Calculated properties

## HfVO4 (space group P-421m), no spin
DFT-PBEsol results
remark: doubtful
electronic density of states near the Fermi level (within about 0.4 eV): 0.573 states/eV per atom

## IMgPZn (space group P3m1), at p = 2 GPa
DFT-PBEsol results
remark: doubtful
ε∞ (isotropic average): 6.556
orientationally averaged refractive index in the long-wavelength limit: 2.560

## silicon(IV) oxide (space group Pna2_1)
DFT-PBEsol results
remark: without LO-TO splitting
highest optical phonon frequency at Γ: 1184 1/cm
expt.: SiO2 (P42/mnm): highest zone-centre phonon = 966.2 cm⁻¹ (Raman)

## calcium strontium zirconium oxide Ca2SrZr3O9 (space group P4/mmm)
DFT-PBE results
remark: without LO-TO splitting
highest optical phonon frequency at Γ: 793 1/cm